Formula & Space group & Case & Functional & Remark & Result & lab value \\
\hline
NbTa$_2$Ge$_3$ & P$\bar{3}$m1 & - & PBEsol & - & ΔH$_f$ -0.01 eV atom⁻¹ & - \\
GeSiCSn & R3m & -2% (0001) biaxial strain & PET-OMat-S (machine-learned potential) & - & atomic volume 18.4 Å³ per atom & - \\
CuSc$_2$S$_4$ & I4/mmm & - & PBEsol & - & atomic volume 18.1 Å³ per atom & - \\
lanthanum hexaboride & Pm$\bar{3}$m & -0.75% [001] uniaxial strain & PET-OMat-S (machine-learned potential) & - & ΔE vs. the undeformed cell 0.775 meV/atom; tension-positive uniaxial stress -3.320 GPa & - \\
Al$_3$PAs$_2$ & P3m1 & - & PET-OMAD-S (machine-learned potential) & - & Hill shear modulus 37.44 GPa; Young's modulus (Voigt–Reuss–Hill average) 95.76 GPa; elastic stiffness constant C$_{11}$ 130.1 GPa; elastic stiffness constant C$_{12}$ 47.68 GPa; elastic stiffness constant C$_{13}$ 38.91 GPa; elastic stiffness constant C$_{33}$ 138.3 GPa & - \\
wurtzite indium nitride & - & -2.25% biaxial strain parallel to (0001), zero out-of-plane strain & PBEsol & - & calculated band gap E$_g$ 0.00 eV & unstrained InN (wurtzite, P63mc): band gap 0.7 eV (298 K, approximate) \\
HfZr2TiSe8 & P2/m & -1% biaxial strain in the (100) plane & r²SCAN+D3(BJ) & - & d$_{max}$ from Zr to its first coordination shell 2.687 Å; lattice strain Δd/d$_0$ of the (100) planes 0.446 % & - \\
ordered GeS$_{1.5}$Se$_{0.5}$ & P3m1 & - & PBE+D3(BJ) & - & atomic volume 20.0 Å³ per atom & - \\
ordered Sn$_{0.25}$Ge$_{0.25}$Si$_{0.5}$O$_2$ & P3 & +0.8% (0001) biaxial strain & GLLB-SC & - & average electron effective mass 0.74 m0 & - \\
Co$_7$Ge$_2$Si$_2$ & P3m1 & +1% (10$\bar{1}$0) biaxial strain & PET-OMat-S (machine-learned potential) & - & atomic volume 12.1 Å³ per atom & - \\
Si$_6$Ge$_5$C & Cm & - & r2SCAN & - & ΔH$_f$ 0.10 eV atom⁻¹ & - \\
SnK$_2$I$_6$ & P4/mnc & - & HSE06@PBE & - & calculated minimum direct energy gap 1.302 eV & - \\
CdZn$_4$MgO$_6$ & P3m1 & - & PBE & - & ΔH$_f$ -1.53 eV atom⁻¹ & - \\
chalcopyrite ZnGeP2 & I-42d & - & PBE0@PBE & - & calculated band gap E$_g$ 2.54 eV & band gap 2.1 eV (chalcopyrite) \\
In2NAs & P-4m2 & - & MACE-MPA-0 (machine-learned potential) & - & lowest zone-centre optic mode frequency (negative when imaginary) 68.34 cm^-1 & - \\
Nb$_2$PdS$_3$Se$_3$ & Cm & +1.6% [010] uniaxial strain & PBE+D3(BJ) & - & lattice parameter along the a axis 11.95 Å; b 3.332 Å; unit-cell parameter c 10.04 Å; ρ 5.758 g/cm^3; average distance from each atom to its closest neighbor 2.460 Å; minimum distance from Se to its nearest neighbors 2.449 Å & - \\
Sn$_3$Mo$_2$S$_{10}$ & C2/m & uniaxially strained by +2.4% along [010], zero transverse strain & optB88-vdW & - & calculated band gap E$_g$ 0.00 eV & - \\
ordered MoS$_{1.5}$Se$_{0.25}$Te$_{0.25}$ & Pm & at 4 GPa & SevenNet-l3i5+D3(BJ) (machine-learned potential) & - & atomic volume 17.4 Å³ per atom & - \\
ordered LiCl$_{0.8}$Br$_{0.2}$ & I4/mmm & at 4 GPa & PW91 & - & harmonic average of the effective mass of holes over crystal directions 0.910 m0 & - \\
NbVS$_4$ & - & ultrathin sheet, uniaxial strain ε$_{xx}$ = +2%, x ∥ shortest lattice vector & PBE & - & transverse in-plane strain ε$_{trans}$ -0.688 % & - \\
cubic Ba2BiTaO6 & Fm-3m & - & HSE06+D3(BJ)-ATM & - & calculated minimum direct energy gap 3.672 eV & Ba2BiTaO6 (R-3): band gap 3.2 eV (film, 40 nm, optical absorption) \\
hexagonal La2O3 & P-3m1 & +6.75% shear strain between [1-100] and [11-20] & PBE0@PBE & doubtful & calculated minimum direct energy gap 6.592 eV & La2O3 (C-form, Ia-3): optical gap 5.6 eV (film, onset of strong absorption, UV absorption edge) \\
Al$_2$FeLaO$_6$ & P4/mmm & - & r2SCAN & not the ground state & ΔH$_f$ -2.73 eV atom⁻¹ & - \\
AgCo$_2$ & P$\bar{3}$m1 & - & EAM (force field) & - & atomic volume 13.4 Å³ per atom & - \\